CuRhTa$_6$W$_4$ (No. 139) / DFT (LDA) / density of states within about 0.4 eV of the Fermi level: 0.747 states/eV per atom
AgPd$_2$Sn (No. 123) / DFT-PBEsol / density of states within about 0.4 eV of the Fermi level: 0.462 states/eV per atom / shear modulus (Hill average): 24.83 GPa / Young's modulus (Hill average): 70.63 GPa / highest zone-centre vibration of the computed cell: 196.4 cm⁻¹ / Poisson's ratio (Hill average): 0.422 / longitudinal speed of sound in a polycrystal: 4.071 km/s
Ca2AgAu5Ga4 (Immm) / DFT-HSE06 / density of states within about 0.4 eV of the Fermi level: 0.286 states/eV per atom / highest zone-centre vibration of the computed cell: 225.8 cm⁻¹ / energy of mixing from CaAg3Ga2 and CaAu3Ga2 in the Cmmm structure: -12.51 meV/atom
Ca4Cd (P-1) / r²SCAN+D3(BJ) / density of states within about 0.4 eV of the Fermi level: 0.875 states/eV per atom
CoFe$_2$Ni$_3$Pt$_6$ (No. 12) / PBEsol+SOC / density of states within about 0.4 eV of the Fermi level: 1.132 states/eV per atom / largest spin moment on one atom: 3.092 μB / largest orbital moment on one atom, in size: 0.117 μB
NbWZr (No. 74) / DFT-HSE06 / density of states within about 0.4 eV of the Fermi level: 0.952 states/eV per atom
Mo$_4$Nb (No. 2) / optB88-vdW / density of states within about 0.4 eV of the Fermi level: 0.567 states/eV per atom
BaInN (P4/nmm) / r²SCAN+SOC / density of states within about 0.4 eV of the Fermi level: 0.212 states/eV per atom
Hf$_2$NbSe$_8$Sn (No. 156) / DFT-HSE06 / density of states within about 0.4 eV of the Fermi level: 0.169 states/eV per atom
1T-niobium(IV) sulfide / rSCAN / density of states within about 0.4 eV of the Fermi level: 0.514 states/eV per atom
AlMgPt$_6$ (No. 225) / LAK / density of states within about 0.4 eV of the Fermi level: 0.672 states/eV per atom / energy of mixing from Pt3Al and Pt3Mg in the I4/mcm structure: 14.47 meV/atom
Sr4Ir4TlCdSi2 (I4mm) / DFT-HSE06 / density of states within about 0.4 eV of the Fermi level: 0.333 states/eV per atom
CrIn$_3$Ni$_2$O$_6$ (No. 12) / DFT-HSE06 (remark: doubtful: this method may have relaxed the cell to another structure than the given one) / density of states within about 0.4 eV of the Fermi level: 0.090 states/eV per atom / spin polarisation near the Fermi level: 80.60 %
Cr$_2$FeMo (No. 166) / PBEsol+SOC / density of states within about 0.4 eV of the Fermi level: 1.215 states/eV per atom / largest spin moment on one atom: 1.819 μB / largest orbital moment on one atom, in size: 0.050 μB
Pd$_2$V$_3$ (No. 139) / DFT-PBEsol / density of states within about 0.4 eV of the Fermi level: 0.884 states/eV per atom
Bi$_7$Hg$_4$Sb (No. 156) / DFT-PBEsol / density of states within about 0.4 eV of the Fermi level: 0.396 states/eV per atom / highest zone-centre vibration of the computed cell: 112.8 cm⁻¹ / energy of mixing from HgSb2 and HgBi2 in the P-3m1 structure: 0.569 meV/atom
MgSc2Hf (Cmmm) / DFT-PBEsol (remark: doubtful: it relaxed to a cell whose proportions differ from the given one's by over 8%) / density of states within about 0.4 eV of the Fermi level: 1.079 states/eV per atom
Fe$_3$LaO$_9$Sr$_2$ (No. 164) / DFT-PBEsol / density of states within about 0.4 eV of the Fermi level: 0.319 states/eV per atom / spin polarisation near the Fermi level: -50.21 % / largest spin moment on one atom: 2.610 μB; vs experiment: Fe3LaO9Sr2 (P-3c1): ordered moment = 2.53 μB (for Fe, 5 K, neutron powder diffraction)
LuMg$_5$Pd$_3$Zn$_3$ (No. 44) / WC / density of states within about 0.4 eV of the Fermi level: 0.369 states/eV per atom
Ge5C (Imm2) / DFT (LDA) / density of states within about 0.4 eV of the Fermi level: 0.064 states/eV per atom / highest zone-centre vibration of the computed cell: 648.2 cm⁻¹
GaIrRhSc (No. 119) / DFT-r2SCAN / density of states within about 0.4 eV of the Fermi level: 0.230 states/eV per atom
GaRu$_2$Sc$_3$ (No. 123) / r²SCAN+D3(BJ) / density of states within about 0.4 eV of the Fermi level: 0.442 states/eV per atom
B$_4$Ba$_2$CoIr$_2$Rh (No. 21) / DFT-HSE06 / density of states within about 0.4 eV of the Fermi level: 0.169 states/eV per atom / shear modulus (Hill average): 63.29 GPa / Young's modulus (Hill average): 157.7 GPa / highest zone-centre vibration of the computed cell: 761.6 cm⁻¹ / energy of mixing from BaIrRhB2 and BaIrCoB2 in the I-4m2 structure: 1.407 meV/atom / Poisson's ratio (Hill average): 0.246
MoSi2C3 (P63mc) / MS-PBEl / density of states within about 0.4 eV of the Fermi level: 0.297 states/eV per atom
Ni$_2$O$_4$Pb (No. 227) / DFT-PBEsol / density of states within about 0.4 eV of the Fermi level: 0.521 states/eV per atom / spin polarisation near the Fermi level: 41.39 % / largest spin moment on one atom: 0.862 μB
Au$_3$Ni$_3$Pd$_2$ (No. 21) / HISS / density of states within about 0.4 eV of the Fermi level: 0.219 states/eV per atom / spin polarisation near the Fermi level: -2.55 % / largest spin moment on one atom: 1.020 μB
Ag$_2$Au$_4$BaSrZn$_4$ (No. 12), under 3 GPa pressure / BEEF-vdW / density of states within about 0.4 eV of the Fermi level: 0.361 states/eV per atom
Ni2PtAg3Bi6 (R-3), -0.5% biaxial strain in the (0001) plane / WC / density of states within about 0.4 eV of the Fermi level: 0.403 states/eV per atom
Ag$_2$BaGaZn (No. 107) / AM05 / density of states within about 0.4 eV of the Fermi level: 0.537 states/eV per atom / energy of mixing from BaZn3Ga and BaAg3Ga in the I4mm structure: -9.695 meV/atom
Ge$_3$Mg$_2$Pd$_2$SnSr$_2$ (No. 5) / DFT-PBEsol / density of states within about 0.4 eV of the Fermi level: 0.400 states/eV per atom / shear modulus (Hill average): 35.17 GPa / Young's modulus (Hill average): 89.93 GPa / highest zone-centre vibration of the computed cell: 287.5 cm⁻¹ / energy of mixing from SrMgPdGe2 and SrMgPdSn2 in the I-4m2 structure: 5.153 meV/atom / Poisson's ratio (Hill average): 0.279
germanium (Ge) (No. 65) / WC / density of states within about 0.4 eV of the Fermi level: 0.401 states/eV per atom
Ag$_3$O (No. 162) / PBEsol+U / density of states within about 0.4 eV of the Fermi level: 0.220 states/eV per atom